Simulation summary

Hf<sub>2</sub>NiTi(110) surface (P4/mmm, #123), 11.0 Å film by hybrid DFT (HSE06) -> mean density of states in a window of roughly ±0.2 eV centred on E<sub>F</sub> 0.829 states/eV per atom
NO<sub>2</sub>SrTa (I4cm, #108), neutral V<sub>O</sub>, 40-atom cell by hybrid DFT (HSE06) -> calculated widest band gap in the vicinity of the Fermi level 1.616 eV, calculated gap between the highest occupied and lowest unoccupied levels 0.999 eV; vs experimental value: undoped NO2SrTa (I4/mcm): band gap 2.1 eV
AlAsGa<sub>3</sub>Sb<sub>3</sub> (Pmm2, #25) by hybrid DFT (HSE06) -> calculated widest band gap in the vicinity of the Fermi level 0.832 eV, calculated gap between the highest occupied and lowest unoccupied levels 0.832 eV
Cl<sub>9</sub>Cs<sub>4</sub>I<sub>3</sub>Pb<sub>4</sub> (Pm, #6) by TM (remark: doubtful: it includes the strain energy of another functional's geometry) -> ΔH<sub>mix</sub> relative to CsPbI<sub>3</sub> (Pnma) and CsPbCl<sub>3</sub> (Pnma) 18.92 meV atom⁻¹
AgCa<sub>2</sub>Cu<sub>3</sub>P<sub>4</sub> (P-4m2, #115), Sb<sub>P</sub> (site 3 of 3), 25% Sb by r2SCAN+SOC -> mean density of states in a window of roughly ±0.4 eV centred on E<sub>F</sub> 0.325 states/eV per atom
HgSiTe<sub>4</sub>Tl<sub>2</sub>(001) surface (I-42m, #121), 14.0 Å film by DFT-LDA -> vacuum work function 5.22 eV
β-niobium subcarbide(10-10) surface (P-31m, #162), 15.6 Å film by DFT (r2SCAN) -> specific surface energy 3.09 J m⁻²
Al<sub>2</sub>As<sub>2</sub>Cs<sub>2</sub>O<sub>9</sub> (P-1, #2) by r2SCAN+rVV10 -> calculated widest band gap in the vicinity of the Fermi level 4.780 eV, calculated gap between the highest occupied and lowest unoccupied levels 4.780 eV
CdI2-type silicon disulfide, W<sub>Si</sub>, 1 in 24 by r2SCAN+rVV10 -> lattice parameter a 3.295 Å, c 5.875 Å, ⟨d<sub>NN</sub>⟩ (dopant site, 6-fold coordination) 2.404 Å, relative variation of the volume per atom 0.609 %
AlIrSc<sub>2</sub> (P4/mmm, #123), neutral V<sub>Sc</sub>, 32-atom cell by SCAN+rVV10 -> mean density of states in a window of roughly ±0.4 eV centred on E<sub>F</sub> 0.471 states/eV per atom
caesium hexachloroosmate(IV) (Fm-3m, #225), (110) surface plane, 10.8 Å film by DFT (PBEsol) -> specific surface energy 0.11 J m⁻²
Hf<sub>2</sub>Se<sub>6</sub>Ta (R-3, #148), ultrathin sheet, 3 layers by vdW-DF-C09 -> vacuum work function 5.08 eV
alpha-C<sub>2</sub>SiTi<sub>3</sub> by rev-vdW-DF2 -> mean density of states in a window of roughly ±0.4 eV centred on E<sub>F</sub> 0.307 states/eV per atom
SbTi<sub>3</sub> (I4/mcm, #140) by PET-OMAD-S (machine-learned potential) -> atomic volume 17.6 Å³ per atom; vs experimental value: SbTi3 (Pm-3n): volume 17.76 Å³/atom (diffraction)
BaMgSiS4 (P21/m), neutral S interstitial, 28-atom cell, from the pure elements by hybrid DFT (HSE06) -> formation energy 0.40 eV
Al<sub>2</sub>Au<sub>3</sub>Ga (P2<sub>1</sub>/m, #11), neutral Al<sub>i</sub>, 24-atom cell by r2SCAN+D3(BJ)-ATM -> mean density of states in a window of roughly ±0.4 eV centred on E<sub>F</sub> 0.213 states/eV per atom
Ag<sub>2</sub>Se<sub>4</sub>Tl<sub>2</sub>U(010) surface (C2/m, #12), 8.3 Å film by BEEF-vdW -> magnetic moment 0.22 μB/atom
CrNb<sub>3</sub> (Fm-3m, #225), Mn<sub>Cr</sub>, 1 in 8 by WC -> mean density of states in a window of roughly ±0.4 eV centred on E<sub>F</sub> 1.281 states/eV per atom
La2NiGaSi2 (Imm2), (100) surface, 8.3 Å film by MACE-MPA-0 (machine-learned potential) -> specific surface energy 1.12 J m⁻²
lithium hexafluorostannate (P321, #150) by r2SCAN+D3(BJ) -> atomic volume 11.1 Å³ per atom
LaOBr (P4/nmm) by BLYP (remark: doubtful: it includes the strain energy of another functional's geometry) -> ΔE<sub>f</sub> -3.11 eV atom⁻¹
ordered GaP<sub>0.375</sub>As<sub>0.625</sub> (R3m, #160), neutral V<sub>As</sub> (site 1 of 5), 48-atom cell, from the pure elements by DFT (PBEsol) (remark: doubtful) -> formation energy 3.10 eV
HfZrRuRh (F-43m), (110) surface, 4.6 Å film by DFT (PBEsol) -> vacuum work function 4.05 eV
Pb<sub>3</sub>STe<sub>3</sub>Zn (Amm2, #38) by DFT (r2SCAN) -> incompressibility 32 GPa
CInSc<sub>2</sub>Y (P4/mmm, #123) by vdW-DF2 -> mean density of states in a window of roughly ±0.4 eV centred on E<sub>F</sub> 0.379 states/eV per atom, G<sub>H</sub> 64.72 GPa, aggregate Young's modulus Y (VRH) 154.1 GPa, elastic stiffness constant C<sub>11</sub> 169.8 GPa, elastic stiffness constant C<sub>12</sub> 50.38 GPa, elastic stiffness constant C<sub>13</sub> 32.13 GPa
YZrCu2Ga2 (P-6m2) by PET-OMat-S (machine-learned potential) -> G<sub>H</sub> 55.22 GPa, aggregate Young's modulus Y (VRH) 138.6 GPa, elastic stiffness constant C<sub>11</sub> 186.0 GPa, elastic stiffness constant C<sub>12</sub> 57.49 GPa, elastic stiffness constant C<sub>13</sub> 59.87 GPa, elastic stiffness constant C<sub>33</sub> 131.1 GPa
AlAuC<sub>2</sub>V<sub>4</sub>(11-20) surface (P-6m2, #187), 7.2 Å film by DFT (r2SCAN) -> calculated energy gap 0.00 eV
MoNi<sub>4</sub>Ru<sub>6</sub>Ta<sub>5</sub> (Fmm2, #42) by DFT (r2SCAN) -> mass per unit volume 13.37 g/cm^3, mean nearest-neighbour (NN) spacing 2.632 Å, lattice parameter a 7.578 Å, cell parameter along the b axis 7.701 Å, c 15.68 Å, avg. distance from Mo to its 12 NNs 2.782 Å
Ga<sub>3</sub>In<sub>5</sub>P<sub>6</sub>Sb<sub>2</sub> (Fmm2, #42), neutral V<sub>Sb</sub>, 32-atom cell, from the pure elements by DFT (PBEsol) (remark: doubtful) -> formation energy 2.54 eV
Al<sub>2</sub>In<sub>3</sub>P<sub>3</sub>Sb<sub>2</sub>(010) surface (Cm, #8), 8.4 Å film by PBEsol+D3(BJ) -> E<sub>vac</sub> − E<sub>CBM</sub> 4.03 eV
Cd5ZnS5Te (P3m1), Ag substituting for Cd (site 3 of 5), 1 in 20 by hybrid DFT (HSE06) (remark: doubtful: it includes the strain energy of another functional's geometry) -> energy of substitution 1.86 eV
Au<sub>6</sub>Cu<sub>3</sub>Mg<sub>5</sub> (Amm2, #38) by PET-MAD-S 1.6 (machine-learned potential) (remark: doubtful: the cell and its end members may not have kept one structure) -> ΔH<sub>mix</sub> relative to Au<sub>3</sub>Mg<sub>4</sub> (I4/mmm) and Au<sub>3</sub>Cu<sub>4</sub> (I4/mmm) -12.95 meV atom⁻¹